First-principles data

formula	symmetry	system	method	result	expt.
Co2H	#141	-	DFT-r2SCAN	mass density 8.50 g/cm³; formation energy with respect to competing phases 112 meV atom⁻¹; E_coh 3.82 eV per atom; Fermi-level density of states 0.71 per eV per atom	-
iron(IV) fluoride	#43	-	r²SCAN+U+rVV10	mass density 3.78 g/cm³; formation energy with respect to competing phases 33 meV atom⁻¹	-
zinc chromate(VI)	#63	-	DFT-r2SCAN	energy cost of O2 loss 1.38 eV per molecule; mass of O2 liberated in step 1 per unit mass of starting material 13.2 %	-
NiCoH2	#166	-	DFT-r2SCAN	maximum local moment m_max 1.56 Bohr magnetons; μ_0M_s 0.62 T; absolute DOS spin polarization at EF 37 %; E(lowest non-FM order) − E(FM) 14 meV per magnetic atom	-
NiHfF6	R-3	-	r²SCAN+U	magnetic moment 0.00 μ_B/atom	-
Ba2MgB2O6	#166	-	r²SCAN+rVV10	mass density 5.13 g/cm³; formation energy with respect to competing phases -48 meV atom⁻¹; E_coh 6.35 eV per atom	-
ordered Ga0.5Al0.5Cl2	#52	-	r²SCAN+rVV10	magnetic moment 0.00 μ_B/atom	-
MnCoB2	Pmc21	-	DFT-r2SCAN	maximum local moment m_max 2.19 Bohr magnetons; μ_0M_s 0.84 T; absolute DOS spin polarization at EF 49 %; E(lowest non-FM order) − E(FM) 48 meV per magnetic atom	Co0.5Mn0.5B (alloy, Pnma): saturation moment per atom 0.4245 μB (VSM)
HgPbF6	#38	-	DFT-r2SCAN	bulk modulus B0 93 GPa	-
Na3Ag2Cu(CN)6	C2/m	-	DFT-HSE06	computed minimum vertical gap between the valence and conduction bands 3.86 eV	-
Co2MnHfH	#71	transition: Curie	PBE force theorem	Curie–Weiss temperature from the magnetic force theorem 686 K	-
ordered Mg0.6Cd0.4S	#5	-	r²SCANh	formation energy -1.34 eV per atom	-
rubidium silicofluoride	#186	-	DFT-HSE06	computed Eg 9.64 eV	-
caesium tin iodide	#62	-	r²SCAN+rVV10	first-stage gravimetric iodine release capacity 30.1 %	-
NaCoF3	Cmcm	-	DFT-r2SCAN	computed Eg 1.77 eV	-
sodium hydroselenide	#9	-	DFT-HSE06	computed Eg 3.70 eV	-